Relaxed structures from a DFT study of interstitial Ag in HfZrO4 (Cmmm)

They can include metastable forms and reference structures, such as a clean host or a free molecule. Learned potentials proposed many of the starting structures, and made any amorphous part.

A periodic cell (AgHf12O48Zr12, charge -4, atomic moments summing to 0.7 μB), relaxed in r2SCAN with forces of up to 0.27 eV/Å left:
73
Lattice="6.855 -6.8707 0 -6.855 -6.8707 0 0 0 -9.7154" pbc="T T T"
O 1.344 -10.343 -9.707
O 4.802 -6.936 -9.663
O -1.34 -3.426 -9.671
Hf 3.4 -3.432 -9.694
Hf 0.059 -0.094 -9.712
O -1.397 -10.262 -9.629
O 2.116 -6.643 -9.583
O -2.043 -6.675 -9.527
O 0.054 -8.191 -8.173
O 0.063 -12.439 -8.101
O -3.463 -8.957 -8.107
O 3.421 -8.974 -8.141
Zr 3.428 -6.863 -8.086
Zr -3.478 -6.831 -8.119
O 0.048 -5.538 -8.139
O 3.457 -4.724 -8.059
Zr 0.053 -3.49 -8.095
O 0.036 -1.358 -8.081
Zr 0.013 -10.319 -8.033
O -3.473 -4.731 -8.047
Hf -3.345 -10.273 -6.47
O -1.32 -10.243 -6.469
O 1.386 -10.191 -6.482
Hf 3.423 -10.216 -6.475
O -4.786 -6.887 -6.476
O -2.09 -6.878 -6.522
Hf 0.022 -6.855 -6.532
O 2.109 -6.927 -6.453
O 4.807 -6.897 -6.503
O -1.334 -3.386 -6.506
O 1.371 -3.39 -6.464
Hf -0.002 -0.022 -6.459
O -0.062 -12.376 -5.008
O 0.018 -5.485 -4.966
O -3.486 -4.778 -4.983
O -0.143 -8.123 -4.948
Zr -3.443 -6.913 -4.894
O 3.467 -4.743 -4.932
Zr -0.024 -3.375 -4.857
O -3.412 -8.996 -4.815
O 3.527 -8.997 -4.82
Zr 3.563 -6.879 -4.809
O 0.056 -1.256 -4.8
Zr 0.168 -10.201 -4.65
O -2.082 -6.577 -3.425
O 2.134 -6.556 -3.43
O -1.448 -10.446 -3.252
Hf -0.028 -6.825 -3.281
Hf -3.577 -3.695 -3.267
O -1.399 -3.51 -3.285
Hf 0.201 -13.397 -3.221
O -4.65 -6.979 -3.197
O 4.866 -6.77 -3.212
O 1.304 -3.457 -3.242
Hf 3.38 -3.529 -3.248
O 1.237 -11.389 -3.14
Ag 1.579 -8.59 -2.393
Zr -0.108 -3.368 -1.652
O 0.04 -1.283 -1.675
Zr -0.145 -10.366 -1.628
O 3.631 -9.061 -1.604
O -3.479 -9.043 -1.635
O -1.023 -7.952 -1.644
Zr -3.033 -7.013 -1.618
Zr 3.45 -6.856 -1.575
O -0.005 -5.474 -1.63
O -3.343 -4.843 -1.559
O 3.423 -4.762 -1.572
O -0.181 -12.44 -1.427
O -4.706 -6.925 -0.072
Hf 0.06 -6.93 -0.139
Hf -3.443 -3.5 0
O 1.326 -3.402 -0.032

A periodic cell (AgHf12O48Zr12, charge +3), relaxed in r2SCAN with forces of up to 0.17 eV/Å left:
73
Lattice="6.855 -6.8707 0 -6.855 -6.8707 0 0 0 -9.7154" pbc="T T T"
O 1.393 -10.368 -9.684
O -2.094 -6.822 -9.657
O 2.074 -6.808 -9.706
O -1.302 -3.459 -9.656
O 3.416 -8.93 -8.161
O 0.027 -8.234 -8.191
Zr -3.566 -6.948 -8.16
Zr 0.182 -3.372 -8.164
O 0 -12.429 -8.094
Zr -0.043 -10.358 -8.134
O -3.452 -8.98 -8.112
Zr 3.492 -6.802 -8.142
O 3.442 -4.729 -8.089
O 0.058 -1.313 -8.113
O 0.05 -5.573 -8.006
O -3.334 -4.731 -7.915
Hf -3.393 -10.284 -6.473
O -1.343 -10.275 -6.476
O 1.275 -10.146 -6.482
Hf 0.216 -7.171 -6.505
O -2.053 -7.054 -6.484
O 2.177 -7.004 -6.476
O -4.778 -6.858 -6.484
O 4.795 -6.876 -6.482
Hf 6.846 -6.865 -6.484
Ag -1.7 -5.139 -6.481
O 1.377 -3.42 -6.474
O -1.35 -3.221 -6.475
Hf 3.233 -9.977 -6.449
O -0.068 -5.545 -5.045
O -3.451 -4.704 -4.954
O 0.01 -12.42 -4.867
O 3.454 -4.722 -4.864
Zr -0.041 -10.346 -4.817
O -3.458 -8.962 -4.848
O 3.425 -8.915 -4.765
O 0.035 -8.219 -4.796
Zr -3.584 -6.906 -4.793
Zr 3.496 -6.791 -4.823
Zr 0.163 -3.332 -4.8
O 0.049 -1.298 -4.845
O 1.378 -10.341 -3.253
O -2.101 -6.816 -3.303
O 2.059 -6.78 -3.274
O -1.31 -3.457 -3.303
Hf -0.025 -13.706 -3.203
Hf -3.383 -10.292 -3.211
O -1.322 -10.297 -3.208
Hf -0.023 -6.855 -3.24
O -4.784 -6.843 -3.184
O 4.773 -6.85 -3.211
Hf -3.397 -3.45 -3.231
O 1.376 -3.444 -3.198
O 0.002 -12.396 -1.618
Zr 0.087 -10.285 -1.616
O -3.383 -8.961 -1.617
O 3.447 -8.995 -1.605
O 0.004 -8.153 -1.639
Zr -3.347 -6.852 -1.617
Zr 3.366 -6.865 -1.627
O -0.041 -5.532 -1.635
O -3.361 -4.746 -1.609
O 3.449 -4.75 -1.626
Zr -0.056 -3.426 -1.628
O -0.019 -1.319 -1.625
O 1.38 -3.434 -0.06
Hf -3.379 -10.315 -0.036
O -1.321 -10.3 -0.031
O 4.774 -6.853 -0.034
Hf 6.834 -6.854 -0.036
O -4.778 -6.833 -0.046
Hf -0.008 -6.827 -0.01
Hf -3.381 -3.425 -0.001

A periodic cell (AgHf12O48Zr12, charge +2, atomic moments summing to 0.9 μB), relaxed in r2SCAN with forces of up to 0.15 eV/Å left:
73
Lattice="6.855 -6.8707 0 -6.855 -6.8707 0 0 0 -9.7154" pbc="T T T"
O 1.352 -10.341 -9.709
O -4.784 -6.893 -9.708
O 4.766 -6.89 -9.694
Hf -3.434 -3.48 -9.701
O -1.347 -3.473 -9.691
Hf 0 -0.02 -9.703
O -0.003 -12.435 -8.113
Zr -0.037 -10.314 -8.111
O -3.434 -9.04 -8.114
O 3.399 -9.011 -8.108
O 0.001 -8.199 -8.104
Zr -3.394 -6.925 -8.105
Zr 3.351 -6.906 -8.112
O 0.033 -5.569 -8.105
O -3.43 -4.803 -8.112
O 3.389 -4.799 -8.109
Zr 0.071 -3.463 -8.108
O 0.021 -1.356 -8.107
O -1.35 -10.378 -6.486
O 1.348 -10.345 -6.506
Hf -6.845 -6.875 -6.523
O -4.783 -6.894 -6.505
O -2.079 -6.85 -6.48
Hf 0.001 -6.879 -6.488
O 4.775 -6.895 -6.54
Hf -3.44 -3.487 -6.52
O -1.351 -3.476 -6.537
Hf 3.428 -3.494 -6.489
O 2.09 -6.869 -6.431
O 1.333 -3.498 -6.431
O -0.01 -12.46 -4.86
Zr 0.045 -10.384 -4.904
O -3.395 -8.968 -4.947
O 3.495 -9.028 -4.898
O -0.041 -8.266 -4.94
Zr 3.556 -6.967 -4.918
Zr -3.478 -6.851 -4.904
O -3.431 -4.776 -4.861
Zr -0.126 -3.384 -4.915
O -0.07 -1.333 -4.897
O -0.031 -5.606 -4.769
O 3.486 -4.759 -4.79
O 1.361 -10.32 -3.256
Hf -3.247 -10.052 -3.252
O 2.066 -7.187 -3.26
O -4.794 -6.918 -3.255
Ag 1.714 -5.183 -3.32
Hf -3.438 -3.447 -3.253
O 1.353 -3.179 -3.263
O -1.271 -10.2 -3.246
Hf -0.183 -7.182 -3.242
O -2.161 -7.034 -3.248
O 4.778 -6.903 -3.244
O -1.357 -3.467 -3.247
Hf 0.006 -0.046 -3.247
O -0.035 -5.611 -1.714
O 3.428 -4.758 -1.74
O 0 -12.465 -1.641
Zr 0.056 -10.386 -1.6
O -3.395 -8.969 -1.557
O 3.474 -9.024 -1.611
O -0.034 -8.269 -1.552
Zr 3.522 -6.961 -1.59
Zr -3.488 -6.849 -1.601
O -3.432 -4.773 -1.642
Zr -0.106 -3.418 -1.589
O -0.053 -1.346 -1.61
O 2.082 -6.87 -0.063
O 1.338 -3.497 -0.062
O -1.351 -10.39 -0.026
O -2.088 -6.856 -0.021
Hf -0.007 -6.868 -0.011
Hf 3.425 -3.494 -0.013

A periodic cell (AgHf12O48Zr12, charge +1), relaxed in r2SCAN with forces of up to 0.23 eV/Å left:
73
Lattice="6.855 -6.8707 0 -6.855 -6.8707 0 0 0 -9.7154" pbc="T T T"
O -1.315 -10.357 -9.713
O 1.386 -10.323 -9.714
O -4.791 -6.867 -9.714
O 4.756 -6.871 -9.691
Hf 6.837 -6.869 -9.701
O -2.094 -6.843 -9.711
Hf -3.386 -3.454 -9.701
Hf 3.465 -3.482 -9.713
O -1.307 -3.45 -9.69
O 0.007 -12.411 -8.102
Zr 0.02 -10.284 -8.104
O -3.423 -9.013 -8.103
O 3.408 -8.996 -8.097
O 0.017 -8.183 -8.102
Zr -3.429 -6.911 -8.102
Zr 3.359 -6.889 -8.101
O 0.036 -5.545 -8.092
O -3.414 -4.784 -8.103
O 3.415 -4.781 -8.09
Zr 0.09 -3.435 -8.099
O 0.041 -1.328 -8.098
Hf 0.009 -13.72 -6.504
Hf -3.394 -10.334 -6.473
O -1.313 -10.327 -6.495
O 1.373 -10.328 -6.477
O -4.779 -6.87 -6.474
O -2.091 -6.865 -6.496
Hf -0.013 -6.862 -6.476
O 4.78 -6.888 -6.535
Hf -3.412 -3.477 -6.505
O -1.331 -3.436 -6.536
O 2.088 -6.851 -6.419
O 1.361 -3.474 -6.419
Zr 0.037 -10.357 -4.883
O -3.376 -8.957 -4.915
O 3.529 -9.016 -4.898
O -0.026 -8.239 -4.916
Zr 3.556 -6.951 -4.897
Zr -3.442 -6.839 -4.883
Zr -0.105 -3.372 -4.897
O -0.083 -1.307 -4.897
O -0.002 -12.437 -4.842
O -0.15 -5.583 -4.835
O -3.403 -4.759 -4.844
O 3.602 -4.744 -4.836
Ag 1.728 -5.155 -3.566
O 1.375 -10.301 -3.245
Hf 3.434 -10.277 -3.236
O -1.27 -10.19 -3.227
Hf -3.27 -10.077 -3.219
O 2.089 -7.226 -3.235
Hf -0.128 -7.117 -3.222
O -2.135 -7.006 -3.227
O -4.779 -6.898 -3.245
O 4.788 -6.888 -3.23
O -1.338 -3.441 -3.23
O 1.354 -3.088 -3.236
Hf 0.017 -0.049 -3.234
O -0.045 -5.594 -1.675
O 3.492 -4.728 -1.68
O 0.004 -12.442 -1.639
Zr 0.066 -10.364 -1.592
O 3.501 -9.002 -1.589
Zr 3.474 -6.903 -1.608
Zr -3.471 -6.832 -1.593
O -3.41 -4.753 -1.638
Zr -0.022 -3.419 -1.607
O -0.052 -1.323 -1.585
O -3.371 -8.952 -1.542
O -0.036 -8.245 -1.546
Hf -0.019 -6.84 -0.004
O 2.075 -6.846 -0.042
O 1.375 -3.481 -0.041

A periodic cell (AgHf12O48Zr12, charge +1), relaxed in r2SCAN with forces of up to 0.14 eV/Å left:
73
Lattice="6.855 -6.8707 0 -6.855 -6.8707 0 0 0 -9.7154" pbc="T T T"
Hf -3.473 -10.244 -9.684
Hf -6.804 -6.909 -9.683
O -2.083 -6.795 -9.673
Hf -0.015 -6.805 -9.696
Hf -3.406 -3.475 -9.695
O -1.338 -3.486 -9.672
O -1.383 -10.32 -9.636
O 4.817 -6.832 -9.638
O 0.03 -12.423 -8.095
Zr 0.053 -10.308 -8.093
O -3.437 -8.951 -8.089
O 3.395 -8.962 -8.135
O 0.038 -8.19 -8.135
Zr -3.445 -6.84 -8.082
Zr 3.382 -6.843 -8.097
O 0.003 -5.551 -8.064
O -3.421 -4.729 -8.064
O 3.4 -4.728 -8.095
Zr 0.026 -3.44 -8.081
O 0.02 -1.33 -8.088
Hf -3.389 -10.297 -6.479
O -1.32 -10.294 -6.476
O 1.369 -10.27 -6.471
Hf 3.451 -10.232 -6.478
O -2.087 -6.897 -6.476
Hf -0.015 -6.92 -6.48
O 2.067 -6.88 -6.474
O 4.755 -6.861 -6.481
Hf 6.825 -6.853 -6.478
O -4.789 -6.849 -6.479
O -1.333 -3.383 -6.476
O 1.369 -3.429 -6.479
O 0.022 -12.421 -4.862
Zr 0.041 -10.305 -4.854
O -3.437 -8.957 -4.859
Zr -3.457 -6.854 -4.876
Zr 3.397 -6.846 -4.859
O -0.006 -5.54 -4.906
O -3.413 -4.742 -4.905
O 3.414 -4.729 -4.862
Zr 0.038 -3.427 -4.875
O 0.018 -1.324 -4.86
O 3.397 -8.971 -4.805
O 0.037 -8.181 -4.806
Hf -3.468 -10.257 -3.265
O -1.378 -10.315 -3.301
Hf -6.806 -6.896 -3.266
O -2.093 -6.775 -3.283
Hf -0.039 -6.763 -3.269
O 4.815 -6.832 -3.305
Hf -3.381 -3.519 -3.269
O -1.327 -3.507 -3.283
O 1.325 -10.436 -3.2
O -4.757 -6.849 -3.213
O 2.111 -6.719 -3.207
O 1.337 -3.429 -3.214
Ag 1.716 -8.583 -1.794
O -0.124 -12.472 -1.612
Zr -0.256 -10.457 -1.603
O -3.41 -8.953 -1.621
O 3.771 -8.979 -1.62
O -0.332 -8.166 -1.619
Zr -3.362 -6.863 -1.615
Zr 3.687 -6.703 -1.609
O -0.004 -5.526 -1.612
O -3.414 -4.753 -1.612
O 3.561 -4.682 -1.613
Zr -0.062 -3.418 -1.616
O -0.009 -1.327 -1.621
O 2.118 -6.776 -0.053
O 1.316 -10.383 -0.046
O -4.755 -6.852 -0.023
O 1.334 -3.425 -0.023

A periodic cell (AgHf12O48Zr12, charge -1), relaxed in r2SCAN with forces of up to 0.13 eV/Å left:
73
Lattice="6.855 -6.8707 0 -6.855 -6.8707 0 0 0 -9.7154" pbc="T T T"
O -2.073 -6.87 -9.693
O 4.766 -6.86 -9.639
O 0.338 -8.145 -8.296
O 0.272 -12.491 -8.179
O -3.453 -8.953 -8.17
O 3.357 -9.003 -8.165
O 3.212 -4.786 -8.151
Zr 0.094 -10.194 -8.148
Zr 3.2 -6.918 -8.146
Zr -3.494 -6.813 -8.136
O -0.014 -5.599 -8.077
O -3.455 -4.744 -8.123
Zr 0.036 -3.529 -8.126
O 0.024 -1.378 -8.122
Ag -1.644 -11.801 -7.027
O 1.385 -10.337 -6.496
Hf 3.444 -10.255 -6.504
Hf -3.484 -10.045 -6.456
O -1.072 -9.153 -6.521
Hf -0.124 -7.213 -6.48
O 4.725 -7.055 -6.518
O -4.754 -6.995 -6.472
O 2.02 -6.944 -6.461
O -2.136 -6.775 -6.518
O -1.343 -3.436 -6.517
O 1.356 -3.397 -6.481
Hf 0.049 -0.123 -6.466
Zr -0.084 -10.321 -4.991
O 3.41 -8.975 -4.864
Zr -3.421 -6.795 -4.855
Zr 3.355 -6.849 -4.88
O -0.04 -5.624 -4.933
O -3.432 -4.731 -4.898
O 3.342 -4.721 -4.902
Zr -0.026 -3.547 -4.88
O 0.014 -1.383 -4.852
O 0.165 -12.483 -4.839
O -3.424 -8.932 -4.79
O 0.226 -8.225 -4.688
O -1.369 -10.353 -3.321
O 1.328 -10.352 -3.277
Hf 3.378 -10.299 -3.268
Hf -6.825 -6.874 -3.264
O -2.052 -6.863 -3.286
O 4.8 -6.855 -3.328
Hf 0.05 -6.844 -3.253
O -1.366 -3.467 -3.283
O 1.328 -3.474 -3.258
O -4.739 -6.882 -3.22
O 2.133 -6.806 -3.195
Hf 3.41 -3.477 -3.249
Zr -0.015 -10.307 -1.695
O 3.478 -8.982 -1.653
O -0.002 -5.512 -1.65
O -3.394 -4.775 -1.661
Zr -0.035 -3.412 -1.651
O -0.06 -12.44 -1.633
O -3.41 -9.003 -1.647
O -0.046 -8.187 -1.642
Zr -3.365 -6.902 -1.644
Zr 3.563 -6.868 -1.644
O 3.496 -4.761 -1.631
O -0.018 -1.341 -1.644
O 2.099 -6.819 -0.157
O 1.371 -10.335 -0.129
O -4.752 -6.916 -0.09
Hf -3.43 -3.463 -0.055
O 1.342 -3.447 -0.056
O -1.335 -10.293 0.001
Hf 0.002 -6.797 -0.049
O -1.345 -3.464 -0.001
Hf 3.44 -3.451 -0.016
Hf 0.005 -0.023 -0.001

A periodic cell (AgHf12O48Zr12, charge -1), relaxed in r2SCAN with forces of up to 0.13 eV/Å left:
73
Lattice="6.855 -6.8707 0 -6.855 -6.8707 0 0 0 -9.7154" pbc="T T T"
O -1.368 -10.342 -9.68
Hf -0.072 -6.791 -9.707
O 2.15 -6.608 -9.657
O -1.309 -3.536 -9.688
O -2.098 -6.585 -9.557
O 3.44 -9.007 -8.203
O 0.032 -12.444 -8.097
Zr 0.038 -10.314 -8.125
O -3.419 -8.995 -8.148
O 0.007 -8.199 -8.139
Zr -3.494 -6.889 -8.104
Zr 3.468 -6.883 -8.138
O 3.475 -4.749 -8.069
Zr 0.054 -3.457 -8.09
O 0.047 -1.342 -8.139
O 0.037 -5.549 -8.022
O -3.444 -4.763 -8.007
Hf -3.372 -10.286 -6.494
O -1.303 -10.312 -6.494
O 1.373 -10.254 -6.514
Hf 3.454 -10.22 -6.499
O -4.792 -6.884 -6.491
O -2.073 -6.938 -6.497
Hf 0.007 -6.917 -6.454
O 2.11 -6.948 -6.508
O 4.807 -6.894 -6.496
O -1.325 -3.4 -6.492
O 1.384 -3.43 -6.485
Hf -0.004 -0.045 -6.492
O 0.064 -12.455 -4.884
Zr 0.081 -10.342 -4.887
O -3.423 -8.979 -4.861
Zr 3.44 -6.872 -4.882
Zr -3.445 -6.849 -4.885
O 0.054 -5.585 -4.872
O -3.467 -4.734 -4.944
O 3.448 -4.747 -4.915
Zr 0.02 -3.51 -4.877
O 0.046 -1.36 -4.863
O 3.426 -8.985 -4.819
O 0.06 -8.233 -4.816
O -2.03 -6.641 -3.456
O -1.378 -10.33 -3.361
Hf -6.738 -6.914 -3.262
O 4.846 -6.871 -3.285
O 2.148 -6.705 -3.319
Hf -3.432 -3.532 -3.261
O -1.336 -3.49 -3.288
Hf 3.378 -3.447 -3.292
O 1.335 -10.422 -3.237
Hf 0.035 -6.955 -3.165
O -4.682 -6.923 -3.203
O 1.335 -3.464 -3.243
O -0.027 -12.436 -1.657
Zr -0.256 -10.376 -1.678
Zr -3.057 -7.005 -1.664
Zr 3.551 -6.819 -1.679
O -3.342 -4.831 -1.665
O 3.552 -4.751 -1.66
O 3.642 -9.054 -1.633
O -3.497 -9.047 -1.634
O -1.087 -7.958 -1.64
O 0.054 -5.532 -1.641
Zr -0.049 -3.439 -1.644
O 0.023 -1.345 -1.63
Ag 1.527 -8.543 -1.109
O -4.705 -6.907 -0.073
O 1.379 -10.532 0
Hf -6.754 -6.866 -0.023
O 4.838 -6.869 -0.027
Hf -3.363 -3.64 0
O 1.343 -3.48 -0.028
Hf 3.387 -3.488 -0.002

A periodic cell (AgHf12O48Zr12, charge -1, atomic moments summing to 1.6 μB), relaxed in r2SCAN with forces of up to 0.18 eV/Å left:
73
Lattice="6.855 -6.8707 0 -6.855 -6.8707 0 0 0 -9.7154" pbc="T T T"
O 4.767 -6.833 -9.654
O 0.227 -8.164 -8.275
O 3.395 -8.975 -8.181
O -3.464 -8.919 -8.206
O 0.025 -1.391 -8.168
O 0.224 -12.509 -8.114
Zr 0.097 -10.239 -8.096
Zr 3.232 -6.911 -8.136
Zr -3.473 -6.799 -8.143
O -0.005 -5.61 -8.063
O -3.438 -4.728 -8.101
O 3.224 -4.724 -8.136
Zr 0.051 -3.546 -8.127
Ag -1.66 -11.884 -7.014
O 1.454 -10.169 -6.472
Hf 3.465 -10.223 -6.5
Hf -3.444 -10.016 -6.488
O -1.241 -9.344 -6.517
Hf -0.121 -7.212 -6.482
O 4.747 -7.116 -6.494
O -4.743 -7.006 -6.478
O 2.026 -6.942 -6.47
O -2.122 -6.804 -6.518
O -1.312 -3.408 -6.516
O 1.36 -3.329 -6.484
Hf 0.079 -0.257 -6.47
Zr -0.056 -10.347 -5
O 0.078 -12.511 -4.923
Zr 3.366 -6.852 -4.875
Zr -3.413 -6.791 -4.856
O -0.019 -5.629 -4.947
O -3.415 -4.725 -4.914
O 3.396 -4.714 -4.939
Zr -0.007 -3.559 -4.88
O 3.443 -8.958 -4.835
O -3.455 -8.919 -4.787
O 0.033 -1.4 -4.805
O 0.144 -8.22 -4.715
Hf 0.017 -13.714 -3.267
O -1.37 -10.381 -3.278
O 1.346 -10.369 -3.264
Hf 3.382 -10.299 -3.267
O -2.06 -6.849 -3.278
Hf 0.037 -6.843 -3.257
O 4.79 -6.832 -3.307
O -1.352 -3.478 -3.284
O 1.339 -3.506 -3.26
Hf 3.434 -3.469 -3.269
O -4.753 -6.827 -3.243
O 2.12 -6.815 -3.213
Zr -0.013 -10.287 -1.674
O -3.426 -8.983 -1.664
Zr -3.391 -6.883 -1.652
O -0.005 -5.518 -1.65
O -3.381 -4.768 -1.657
Zr -0.022 -3.409 -1.657
O -0.016 -1.324 -1.651
O -0.041 -12.438 -1.634
O 3.48 -8.974 -1.649
O -0.032 -8.178 -1.641
Zr 3.531 -6.857 -1.638
O 3.459 -4.761 -1.641
O 1.387 -10.359 -0.104
O -4.759 -6.869 -0.076
O 2.09 -6.826 -0.116
O 1.342 -3.46 -0.063
Hf -3.407 -10.304 -0.04
O -1.346 -10.339 -0.011
Hf -6.85 -6.872 -0.014
O -2.08 -6.846 0
Hf -0.005 -6.803 -0.044
Hf -3.426 -3.456 -0.05
O -1.333 -3.477 -0.006

A periodic cell (AgHf12O48Zr12, charge -2, atomic moments summing to 0.7 μB), relaxed in r2SCAN with forces of up to 0.22 eV/Å left:
73
Lattice="6.855 -6.8707 0 -6.855 -6.8707 0 0 0 -9.7154" pbc="T T T"
Hf -0.006 -13.671 -9.695
O -1.349 -10.243 -9.678
O -2.096 -6.855 -9.664
O -1.352 -3.401 -9.695
O 4.746 -6.864 -9.605
O 0.309 -5.575 -8.27
O 0.324 -1.204 -8.191
O 0.002 -12.338 -8.086
Zr 0.069 -10.188 -8.077
O -3.472 -8.971 -8.096
O 3.185 -8.95 -8.128
O -0.023 -8.115 -8.056
Zr -3.542 -6.897 -8.109
Zr 3.146 -6.777 -8.111
O -3.479 -4.772 -8.149
O 3.355 -4.717 -8.144
Zr 0.097 -3.508 -8.088
Ag -1.661 -1.841 -7.126
O -1.195 -4.561 -6.571
O -1.339 -10.271 -6.491
O -2.168 -6.968 -6.499
O 4.689 -6.629 -6.49
Hf -0.171 -6.489 -6.462
O 1.401 -3.452 -6.464
Hf 3.431 -3.461 -6.47
Hf 0.023 -13.617 -6.434
O 1.379 -10.337 -6.448
O 1.987 -6.755 -6.431
O -4.782 -6.744 -6.435
Hf -3.366 -3.662 -6.421
Zr -0.198 -3.342 -5.029
Zr -0.004 -10.17 -4.866
O -3.446 -8.982 -4.87
O 3.291 -8.959 -4.859
O -0.043 -8.082 -4.907
Zr 3.339 -6.866 -4.851
O 0.001 -12.334 -4.827
Zr -3.442 -6.915 -4.829
O -3.456 -4.795 -4.755
O 3.409 -4.736 -4.83
O 0.128 -1.219 -4.795
O 0.119 -5.472 -4.683
O -1.374 -10.241 -3.269
O -2.072 -6.858 -3.257
O 4.778 -6.862 -3.287
Hf 0.011 -13.7 -3.233
O 1.311 -10.237 -3.219
Hf 3.41 -10.232 -3.238
O 2.106 -6.867 -3.169
O -4.758 -6.84 -3.193
Hf 0.03 -6.844 -3.24
O 1.322 -3.359 -3.237
Hf 3.344 -3.419 -3.246
O -1.41 -3.326 -3.213
Zr -0.016 -3.399 -1.677
O -0.049 -12.361 -1.622
Zr -0.066 -10.286 -1.629
O -3.397 -8.935 -1.631
O 3.445 -8.944 -1.603
O -0.027 -8.19 -1.633
Zr -3.379 -6.81 -1.62
Zr 3.537 -6.849 -1.607
O -0.068 -5.527 -1.613
O -3.425 -4.716 -1.629
O 3.481 -4.733 -1.622
O -0.061 -1.254 -1.6
O 2.073 -6.888 -0.129
O -4.766 -6.767 -0.081
O 1.373 -3.379 -0.096
O 1.327 -10.273 -0.042
Hf 3.431 -10.28 -0.005
Hf -3.438 -10.247 -0.025
Hf -0.027 -6.911 -0.023

A periodic cell (AgHf12O48Zr12, charge -2, atomic moments summing to 0.8 μB), relaxed in r2SCAN with forces of up to 0.27 eV/Å left:
73
Lattice="6.855 -6.8707 0 -6.855 -6.8707 0 0 0 -9.7154" pbc="T T T"
Hf -0.027 -13.652 -9.708
Hf -3.363 -10.255 -9.703
O -1.294 -10.234 -9.655
O -2.107 -6.868 -9.705
O 4.751 -6.808 -9.704
Hf 3.424 -10.229 -9.618
O 0.085 -12.31 -8.149
Zr 0.335 -10.152 -8.12
O 2.327 -9.25 -8.1
O -3.437 -8.961 -8.069
O -0.086 -8.111 -8.074
Zr -3.478 -6.874 -8.097
Zr 3.209 -6.805 -8.111
O 0.031 -5.526 -8.135
O -3.389 -4.784 -8.093
O 3.393 -4.724 -8.117
Zr 0.025 -3.435 -8.118
O 0.182 -1.203 -8.079
Ag 4.912 -8.609 -7.405
Hf 0.062 -13.466 -6.453
Hf -3.368 -10.341 -6.47
O -1.305 -10.254 -6.519
O -2.108 -6.824 -6.469
Hf -0.054 -6.764 -6.463
O 4.862 -6.454 -6.457
O 1.37 -3.421 -6.475
Hf 3.324 -10.386 -6.447
O -4.741 -6.756 -6.431
O 1.995 -6.702 -6.431
O 1.291 -10.599 -6.296
O -1.323 -3.75 -6.33
Zr 3.467 -6.921 -4.952
O -0.036 -1.275 -4.963
O -3.409 -8.973 -4.869
O -0.004 -8.168 -4.895
Zr 0.012 -3.416 -4.864
Zr -0.09 -10.261 -4.84
O 3.369 -9.01 -4.812
Zr -3.394 -6.861 -4.826
O 0.019 -5.542 -4.779
O 3.418 -4.738 -4.824
O -0.002 -12.387 -4.723
O -3.433 -4.776 -4.747
O 2.106 -6.883 -3.256
O 4.775 -6.931 -3.262
O -1.398 -10.288 -3.238
Hf 3.403 -10.29 -3.18
O 1.317 -10.24 -3.222
O -4.778 -6.918 -3.227
O -2.063 -6.878 -3.221
Hf 0.053 -6.884 -3.234
O -1.347 -3.353 -3.232
O 1.35 -3.403 -3.228
Hf 3.391 -3.419 -3.238
Hf -0.014 -0.068 -3.238
O -0.08 -12.437 -1.682
Zr -0.063 -10.325 -1.62
O -3.411 -8.956 -1.607
O 3.447 -8.954 -1.554
O -0.031 -8.197 -1.605
Zr -3.43 -6.817 -1.615
Zr 3.459 -6.844 -1.644
O 0.01 -5.553 -1.648
O -3.41 -4.741 -1.585
O 3.46 -4.728 -1.608
Zr -0.005 -3.427 -1.603
O -0.008 -1.312 -1.567
O 1.353 -10.529 -0.207
O 2.024 -6.887 -0.093
O -1.336 -3.571 -0.085
Hf -0.048 -6.853 -0.024
O -4.778 -6.828 -0.024
O 1.378 -3.41 -0.011

A periodic cell (AgHf12O48Zr12, charge -3), relaxed in r2SCAN with forces of up to 0.17 eV/Å left:
73
Lattice="6.855 -6.8707 0 -6.855 -6.8707 0 0 0 -9.7154" pbc="T T T"
Hf -3.458 -10.272 -9.709
Hf -6.82 -6.901 -9.665
O -4.734 -6.927 -9.7
Hf 0.078 -6.898 -9.707
Hf -3.429 -3.437 -9.69
O 1.329 -10.345 -9.647
O 1.319 -3.381 -9.641
O -0.024 -12.446 -8.068
Zr -0.043 -10.363 -8.078
O -3.394 -8.967 -8.076
O 3.483 -9.022 -8.051
O -0.034 -8.218 -8.08
Zr -3.339 -6.863 -8.089
Zr 3.421 -6.897 -8.115
O -0.047 -5.555 -8.098
O -3.318 -4.782 -8.11
O 3.459 -4.755 -8.114
Zr -0.1 -3.444 -8.073
O -0.035 -1.338 -8.042
O -4.774 -6.688 -6.656
O 4.777 -6.758 -6.569
O 1.366 -3.387 -6.597
O 1.342 -10.37 -6.53
Hf -3.397 -10.301 -6.495
Hf -0.018 -6.864 -6.46
O 2.045 -6.915 -6.546
O -1.323 -10.323 -6.419
O -2.124 -6.939 -6.399
Hf -3.411 -3.552 -6.425
O -1.31 -3.449 -6.392
Hf -0.021 -0.062 -6.391
O 3.177 -9.08 -4.962
O 3.186 -4.761 -5.013
O 0.043 -12.367 -4.876
Zr 0.098 -10.237 -4.858
Zr -3.753 -7.073 -4.864
O 0.061 -5.513 -4.894
Zr 0.267 -3.337 -4.851
O 1.011 -1.158 -4.897
O -3.333 -9.094 -4.806
O 0.034 -8.168 -4.838
Zr 3.461 -6.849 -4.833
O -3.494 -4.845 -4.823
Ag 5.215 -8.466 -3.897
O -2.114 -6.901 -3.289
Hf -0.042 -6.765 -3.253
Hf 0.066 -13.524 -3.194
O 1.351 -10.384 -3.189
O -1.259 -10.238 -3.233
O 2.016 -6.825 -3.228
O 4.577 -5.781 -3.22
Hf 3.592 -3.822 -3.214
O -1.29 -3.665 -3.199
Hf -3.441 -3.519 -3.179
O 1.439 -3.509 -3.17
O -4.763 -6.7 -3.062
Zr 3.522 -6.93 -1.753
O -3.366 -9.061 -1.665
Zr 0.024 -10.242 -1.58
O -0.001 -8.171 -1.635
Zr -3.32 -6.958 -1.622
O 0.003 -5.541 -1.565
O -3.38 -4.801 -1.552
Zr 0.086 -3.414 -1.6
O 0.08 -1.296 -1.613
O -0.001 -12.373 -1.51
O 3.223 -9.063 -1.522
O 3.243 -4.79 -1.418
O -1.354 -10.291 -0.005
O -2.021 -6.908 -0.006
O 2.094 -6.941 -0.015
O 4.808 -6.949 -0.044
O -1.342 -3.385 -0.039
